When BaCuGa (space group P2_13) is calculated with DFT (r2SCAN), the volume is 25.6 Å³ per atom.
We ran r²SCAN+U on V3O7 (space group C2/c) and found that its computed Kane energy of the transition across the least direct gap is 0.00 eV, its computed height of the onset of absorption above the band gap is 0.69 eV, its birefringence at 589 nm is 0.141 and its refractive index at 589 nm is 2.63.
We ran DFT (r2SCAN) on CoIn3 (space group P4_2/mnm) and found that its volume is 20.5 Å³ per atom. Experimentally, CoIn3 (P42/mnm) has a volume of 20.70 Å³/atom (diffraction).
We ran hybrid DFT (HSE06) on melilite-type Ba2MgGe2O7 and found that its computed least direct gap is 5.65 eV.
We ran Meep, on r²SCAN+rVV10 on Pt3Te2 (space group Cmcm) and found that its wire-grid extinction ratio at 365 nm is 29.1 dB and its wire-grid transmittance at 365 nm is 66 %.
We ran r²SCAN+rVV10 on MoTeSe (space group P-3m1) and found that its lattice thermal conductivity along a at 300 K by the Boltzmann equation in r2SCAN is 31.72 W/(m K), its lattice thermal conductivity along b at 300 K by the Boltzmann equation in r2SCAN is 31.72 W/(m K), its lattice thermal conductivity along c at 300 K by the Boltzmann equation in r2SCAN is 1.99 W/(m K), its free path beyond which half of the heat is carried at 300 K by the Boltzmann equation in r2SCAN is 109.5 nm, its mean lattice thermal conductivity with one isotope of each element at 300 K by the Boltzmann equation in r2SCAN is 23.46 W/(m K) and its share of the heat-carrying phonons' scattering that is by four-phonon collisions at 300 K by the Boltzmann equation in r2SCAN is 2.4 %.
When BaMn6O12 (space group C2/m) is calculated with hybrid DFT (HSE06), the computed band gap with spin-orbit coupling is 1.85 eV.
When rock-salt MnO (temperature: 300) is calculated with Boltzmann equation in the hybrid HSE06, the mean width of the phonons, as a share of their frequency, at 300 K by the Boltzmann equation in HSE06 is 4.60 % and the share of the lattice thermal conductivity that is tunnelling between modes at 300 K by the Boltzmann equation in HSE06 is 3.00 %.
We ran Boltzmann equation in PET-MAD, on a structure that the potential relaxed and DFT didn't on ordered Cd0.5Zn0.5S (space group R3m) (temperature: 300) and found that its mean lattice thermal conductivity at 300 K by the Boltzmann equation in a learned potential is 9.24 W/(m K), its lattice thermal conductivity in its best direction at 300 K by the Boltzmann equation in a learned potential is 9.43 W/(m K), its lattice thermal conductivity in its worst direction at 300 K by the Boltzmann equation in a learned potential is 8.87 W/(m K), its ratio of the best direction's lattice thermal conductivity to the worst's at 300 K by the Boltzmann equation in a learned potential is 1.06, its mean lattice thermal conductivity with one isotope of each element at 300 K by the Boltzmann equation in a learned potential is 9.66 W/(m K) and its mean width of the phonons, as a share of their frequency, at 300 K by the Boltzmann equation in a learned potential is 1.90 %.
We ran hybrid DFT (HSE06) on NdOSe (space group Cmce) (remark: 4f levels left out) and found that its computed least direct gap is 2.23 eV and its computed band gap with spin-orbit coupling is 1.20 eV.
When BaRh2Ga2 (space group Fddd) is calculated with DFT (r2SCAN), the energy of formation is -0.75 eV per atom.
We ran r²SCAN+U on a (111)-oriented surface of Y2FeCrO6 (space group P2_1/c) and found that its ionization potential is 5.58 eV.
We ran DFT (r2SCAN) on a (001)-oriented surface of Sc5Pt2Sb (space group I4/mcm) and found that its surface energy is 0.97 J/m².
When TlCu4S3 (space group P4/mmm) is calculated with DFT (r2SCAN), the energy of formation is -0.31 eV per atom.
When HoCoSi2 (space group Cmcm) is calculated with DFT (r2SCAN), the density is 7.33 g/cm³, the energy above competing phases is -2 meV/atom and the states at Fermi level is 0.44 per eV per atom.
We ran DFT-PBEsol on CrB-type LaGa and found that its net moment is 0.00 μB per atom.
When NiAsO3 (space group P-31m) (temperature: 300) is calculated with Boltzmann equation in r²SCAN+U, the mean width of the phonons, as a share of their frequency, in r2SCAN+U at 300 K is 1.4 % and the share of the lattice thermal conductivity that is tunnelling between modes at 300 K by the Boltzmann equation in r2SCAN+U is 1.00 %.
We ran r²SCAN+U on Li4Co3Fe(PO4)4 (space group Pm) and found that its shear modulus is 54 GPa and its Young's modulus is 138 GPa.
We ran DFT (r2SCAN) on AgCuIn10S16 (space group P-4m2) and found that its lattice thermal conductivity along a at 300 K by the Boltzmann equation in r2SCAN is 2.53 W/(m K), its lattice thermal conductivity along b at 300 K by the Boltzmann equation in r2SCAN is 2.53 W/(m K), its lattice thermal conductivity along c at 300 K by the Boltzmann equation in r2SCAN is 2.47 W/(m K), its free path beyond which half of the heat is carried at 300 K by the Boltzmann equation in r2SCAN is 86.3 nm, its mean lattice thermal conductivity with one isotope of each element at 300 K by the Boltzmann equation in r2SCAN is 2.51 W/(m K) and its share of the heat-carrying phonons' scattering that is by four-phonon collisions at 300 K by the Boltzmann equation in r2SCAN is 7.6 %.
We ran DFT (r2SCAN) on a (221)-oriented surface of Nb3Sb (space group Pm-3n) and found that its surface energy is 2.15 J/m².
We ran DFT (r2SCAN) on a (110)-oriented surface of Sc5OsZn4 (space group P4/mmm) and found that its surface energy is 1.60 J/m².
When B20 PdGa is calculated with DFT (r2SCAN), the volume is 14.8 Å³ per atom. Measurements on PdGa (P213) find a volume of 14.68 Å³/atom (295 K, diffraction).
When KCaSiO3(OH) (space group P2_1) is calculated with r²SCANh, the volume is 12.6 Å³ per atom.
When Y3RuGe2 (space group Pnma) is calculated with DFT (r2SCAN), the shear modulus is 40 GPa and the Young's modulus is 103 GPa.